formula; symmetry; case; theory; remark; result; lab value
ReB2-type MnB2; P63/mmc; (11-22) surface; r2SCAN; -; surface energy 2.42 J/m^2; -
Ca12Bi7InGe12O48; R-3, rhombohedral; -; r2SCANh; -; "calculated smallest direct band-gap energy Eg,dir 4.02 eV; calculated band-gap energy (incl. SOC) 3.54 eV; ρ 5.72 g/cc; decomposition energy ΔEd (compound minus competing phases) 37 meV per atom"; -
Y2NiRh4B4(111); Fmmm, orthorhombic; non-spin-polarized; r2SCAN; -; surface energy 1.99 J/m^2; -
Nd2SiS5; P2_1/c, monoclinic; -; r2SCAN; -; "depth of the in-gap state of the self-trapped hole 0.91 eV; hole self-trapping energy 0.18 eV"; -
ScTa2S6; C2/m, monoclinic; -; r2SCAN+rVV10; -; total magnetic moment per atom 0.00 Bohr magnetons per atom; -
NaTaN2; R-3m, rhombohedral; -; r2SCAN+rVV10; -; cell volume per atom 11.8 Å3/atom; -
Ti4GeN3; P63/mmc; -; r2SCAN+rVV10; -; incompressibility 230 GPa; -
Ag2InTe3; Cc, monoclinic; -; HSE06; -; calculated Eg 0.00 eV; -
α-SrGe(PO4)2; -; -; r2SCAN; -; cell volume per atom 12.3 Å3/atom; volume = 12.17 Å³/atom (293 K, diffraction)
Ba16TiSn7S32; P1; -; r2SCAN+rVV10; -; "ρ 4.26 g/cc; decomposition energy ΔEd (compound minus competing phases) 2 meV per atom; crystal binding energy relative to isolated atoms 4.65 eV per atom"; -
Mg2CdTeSe2; Cc, monoclinic; -; HSE06; -; calculated Eg 2.60 eV; -
NiIn8As7S32; C2, monoclinic; -; r2SCAN+rVV10; -; "ρ 3.52 g/cc; decomposition energy ΔEd (compound minus competing phases) 143 meV per atom; crystal binding energy relative to isolated atoms 3.31 eV per atom"; -
L10 MnGa(201); P4/mmm, tetragonal; -; r2SCAN; -; surface energy 1.39 J/m^2; -
L12 Zr3Al(110); -; -; r2SCAN; -; work function 3.86 eV; -
Zr4NiZn; I422; -; r2SCAN; -; heat of formation -0.22 eV per atom; -
Mn2GaSbO6; R3, rhombohedral; -; r2SCAN+U; -; "maximum magnetic moment on an individual atom 4.21 μB; volume magnetization μ0M 0.00 T; FM stabilisation energy against the most favourable competing order -24 meV per magnetic atom"; -
Cu2In2Te3S; C2, monoclinic; -; HSE06 with spin-orbit coupling where it matters, at 300 K; -; HSE06 hole DOS mass 0.43 m_0; -
GaAlSe3; Cc, monoclinic; I_Se; the study of a defect in HSE06 (with r2SCAN+rVV10's lattice and size correction); -; "donor level below the CBM (HSE06) 0.56 eV; EA − E_VBM of the defect (HSE06) 1.97 eV; depth of the deepest CTL from the closest band edge (HSE06 hybrid functional) 0.56 eV"; -
LuScTa2O8; P2, monoclinic; -; HSE06; -; calculated Eg 5.87 eV; -
Cd4Te3Se; Pmm2, orthorhombic; Bi_Se; the study of a defect (r2SCAN+rVV10, against HSE06's band edges, with one trapped carrier's self-interaction removed); -; E_f(defect) at EF = (EV + EC)/2 for the most favorable chemical potentials 1.03 eV; -
Ca3GeN3; R-3; -; r2SCAN+rVV10; -; cell volume per atom 16.0 Å3/atom; -
Cd2SnO4; Pbam; -; r2SCAN+rVV10; -; cell volume per atom 12.6 Å3/atom; volume = 12.51 Å³/atom (diffraction)
Ti5P3; P6_3/mcm, hexagonal; -; r2SCAN; the magnetic order is undecided; total magnetic moment per atom 0.13 Bohr magnetons per atom; -
La4Bi3; I-43d; (100) surface; r2SCAN; on the Bi side of (100), with the saddle 0.14 eV below the gas; H2 dissociation barrier starting from the gas-phase molecule at the r2SCAN level 0 eV; -